- Sc2Si [Pmma]: r2SCAN cell volume per atom 20 A^3/atom
- Cu2Ni2Co [P4/nmm]: r2SCAN density 9.26 g cm⁻³, energy above the convex hull of competing phases 19 meV atom⁻¹, atomization energy per atom 4.35 eV/atom, density of states at the Fermi level 0.66 per eV per atom
- V5O12 [I-4], (101) face: r2SCAN surface energy γ 0.4 J m-2
- Be2TeSe [I-42d]: r2SCAN+rVV10 density 4.75 g cm⁻³, energy above the convex hull of competing phases 27 meV atom⁻¹, atomization energy per atom 3.92 eV/atom
- RhV4 [C2/m], (601) face: r2SCAN surface energy γ 3.0 J m-2
- Mo2N (dimolybdenum nitride) [P6_3/mmc]: r2SCAN calculated band-gap energy 0.0 eV; vs experimental value: Mo2N (phase not stated): band gap = 0 eV (a metal, no gap)
- SrTiF6 [R-3]: HSE06 calculated band-gap energy 7.2 eV
- Hf3O7 [P2_1/m]: r2SCAN+rVV10 magnetic moment 0.0 μB/atom
- RhMnGdSrO6 [Pc]: r2SCAN+U (remark: the magnetic order is undecided) max. atomic moment 6.86 μ_B, μ_0M_s 1.01 T, energy change from FM to the most stable non-FM ordering 0.0 meV per magnetic atom
- V2O5 (divanadium pentoxide) [C2/m]: r2SCAN+rVV10 density 3.50 g cm⁻³, energy above the convex hull of competing phases 8 meV atom⁻¹, atomization energy per atom 5.94 eV/atom; vs experimental value: V2O5 (Pmmn): density = 3.35 g/cm³ (298 K), cohesive energy = 5.56 eV per atom
- MnBi2O4 [P2_1/c]: r2SCAN (remark: not an altermagnet, but too close in energy to one to be ranked) current spin polarization along the optimal direction 0.00 %, maximal altermagnetic spin-splitting energy 0.00 eV, average AM spin splitting 0.000 eV
- W4CrFePtCu [P21/m]: r2SCAN density 15.52 g cm⁻³, energy above the convex hull of competing phases 117 meV atom⁻¹, atomization energy per atom 6.20 eV/atom, density of states at the Fermi level 0.53 per eV per atom
- Ti3MgC2 [P6_3/mmc]: r2SCAN magnetic moment 0.0 μB/atom
- RuInO3 [P2_1/c]: r2SCAN ΔHf -1.3 eV/atom
- Cd3Cr9S16 [P-4m2]: r2SCAN magnetic moment 1.0 μB/atom
- Zr3GeO8 [I-42m]: HSE06 cell volume per atom 11 A^3/atom; vs experimental value: volume = 10.91 Å³/atom (diffraction)
- TiGa2O2 [Cm]: r2SCAN (remark: the magnetic order is undecided) magnetic moment 0.1 μB/atom
- FeGeTe3 [Pmn21]: r2SCAN+rVV10 cell volume per atom 24 A^3/atom
- CrRu4Ga2Al [I41/amd]: r2SCAN density 9.66 g cm⁻³, energy above the convex hull of competing phases 0 meV atom⁻¹, atomization energy per atom 5.11 eV/atom, density of states at the Fermi level 0.95 per eV per atom
- In2SbTe2 [C2/m]: r2SCAN+rVV10 cell volume per atom 37 A^3/atom
- Au7As3 [Cmc2_1], spin polarization neglected: r2SCAN+rVV10 cell volume per atom 19 A^3/atom
- GaAs (gallium monoarsenide): r2SCAN density 5.28 g cm⁻³, energy above the convex hull of competing phases -454 meV atom⁻¹, atomization energy per atom 3.31 eV/atom; vs experimental value: density = 5.32 g/cm³ (zincblende, 300 K), cohesive energy = 3.26 eV per atom
- Mo2MgSe7 [P2_1]: r2SCAN+rVV10 ΔHf -0.7 eV/atom
- ThTe2 (thorium ditelluride) [P4/nmm]: r2SCAN+rVV10 cell volume per atom 32 A^3/atom